Calculated properties

TaWGe (P31m, no. 157), Ti_Ta, site fraction 1/9 by HSE06 hybrid DFT => DOS within ~0.4 eV of E_F 0.320 states/eV per atom
V2CoNiSi2 (R-3m, no. 166), neutral antisite vanadium on the Ni sublattice, 24-atom host supercell by SOGGA11 => DOS within ~0.4 eV of E_F 0.912 states/eV per atom, total magnetic moment per cell 0.001 μB, maximum spin magnetic moment on a single atom 0.000 μB
MgPd3P (P-1, no. 2) by optB88-vdW => DOS within ~0.4 eV of E_F 0.410 states/eV per atom
LiScPdGe (F-43m, no. 216), Lu_Sc, 25% Lu substitution by CAM-B3LYP (remark: doubtful: differences from other cells or methods may come from unequal k-meshes, smearings or other settings) => computed largest eigenvalue gap in the neighborhood of the Fermi level 2.841 eV, computed HOMO-LUMO gap 2.841 eV
Al3GaSe2S2Te2 (P1, no. 1) by r2SCAN meta-GGA (remark: doubtful) => hole conductivity effective mass (directional harmonic mean) 1.651 m_0
Ag2MnCr2S6(010) (C2/m, no. 12), t_film = 15.4 Å by DFT (PBEsol) => surface energy σ 0.67 J m⁻²
Sr2TeBr2 (R-3m, no. 166), Te_Br^×, 35-atom host supercell by ωB97X (remark: doubtful) => computed largest eigenvalue gap in the neighborhood of the Fermi level 5.415 eV
ordered InTe0.5Se0.5 (Cm, no. 8), freestanding sheet, 2-layer by HISS (remark: doubtful) => electron affinity (EA) 3.82 eV
CsInBr3 (P-1) by DFT (PBEsol) (remark: doubtful) => hole conductivity effective mass (directional harmonic mean) 1.694 m_0
Ca4Al3Si (Pmm2, no. 25), Al_Si^×, 32-site supercell, all Δμ = 0 relative to the elemental phases by MACE-MPA-0 (machine-learned potential) => E_form 0.79 eV
MoRh3Al2 (P4/mmm), (110) surface, 4.0 Å film by r2SCAN+rVV10 => computed E_gap 0.00 eV
chalcopyrite cadmium tin phosphide, As_Sn, site fraction 1/8 by r2SCAN meta-GGA => energy of substitution 1.48 eV
InGaTe3 (P1, no. 1), V_In^×, 30-site supercell, all Δμ = 0 relative to the elemental phases by DFT-LDA (remark: doubtful: it includes the strain energy of another functional's geometry) => E_form 1.80 eV
CsScS2(11-20) (P63/mmc, no. 194), t_film = 3.8 Å by HISS => computed E_gap 4.28 eV
ordered CuIn1.5Ga0.5 (P-4m2, no. 115), Ag_In (site 2 of 3), site fraction 1/12 by r2SCAN+SOC (remark: doubtful) => energy of substitution 0.30 eV
skutterudite rhodium triphosphide, Ag_Rh, site fraction 1/8 by DFT (PBEsol) => DOS within ~0.4 eV of E_F 0.189 states/eV per atom
Zn2GeSiAs4 (I-42m), Al substituting for Si, 1 in 4 by HSE06 hybrid DFT (remark: doubtful: it includes the strain energy of another functional's geometry) => energy of substitution -0.28 eV
TaS2 (R-3m), Sb substituting for Ta, 1 in 8 by optB88-vdW => DOS within ~0.4 eV of E_F 0.423 states/eV per atom
ScCo2 (P63/mmc) by r2SCAN meta-GGA => enthalpy of formation -0.30 eV per atom [experimental value: ScCo2 (Fd-3m): formation enthalpy = -97.49 kJ/mol, or -0.3368 eV/atom (powder, direct synthesis calorimetry)]
YCo2Ge2 (P4/nmm, no. 129) by HSEsol => computed E_gap 0.00 eV
Ba4NiO6 (R-3c, no. 167) by r2SCAN0 => computed largest eigenvalue gap in the neighborhood of the Fermi level 3.526 eV, computed HOMO-LUMO gap 3.526 eV
Sr2RhCoSi2 (P-4m2, no. 115), V_Co^×, 24-site supercell, all Δμ = 0 relative to the elemental phases by HSE06 hybrid DFT (remark: doubtful: it includes the strain energy of another functional's geometry) => E_form 1.83 eV
WMo3SSe7 (P3m1, no. 156) by DD-r2SCANH => computed largest eigenvalue gap in the neighborhood of the Fermi level 0.991 eV, computed HOMO-LUMO gap 0.991 eV
Ca2Au3Ga4Al (C222, no. 21), In_Ga (site 2 of 3), site fraction 1/12 by r2SCAN+SOC (remark: doubtful: it includes the strain energy of another functional's geometry) => energy of substitution 0.16 eV
InAuZrTe3 (Cmcm, no. 63) by DFT (PBEsol) => Debye temperature Θ_D from the average sound velocity 174.2 K
pyrite iridium dioxide by LAK => DOS within ~0.4 eV of E_F 0.641 states/eV per atom
Y2Sc2Ge2N (I4/mmm), neutral Y-on-Sc antisite, 35-atom cell, from the pure elements by DFT (PBEsol) => E_form 0.90 eV
Pt5AlSn (P4/mmm) by DFT (PBEsol) => DOS within ~0.4 eV of E_F 0.510 states/eV per atom
orthorhombic gadolinium manganite by HSE06 hybrid DFT (remark: not the ground state) => maximum spin magnetic moment on a single atom 6.942 μB
In4AlGa3N2As6 (Cm, no. 8) by DFT (PBEsol) => enthalpy of formation -0.18 eV per atom
WMnPd14 (P4/mmm), neutral Pd vacancy (site 3 of 5), 32-atom cell, from the pure elements by r2SCAN+rVV10 => E_form 1.85 eV
Na4CdAs2 (R-3m), (11-20) surface, 5.1 Å film by r2SCAN+D3(BJ) (remark: doubtful: it includes the strain energy of another functional's geometry) => surface energy σ 0.43 J m⁻²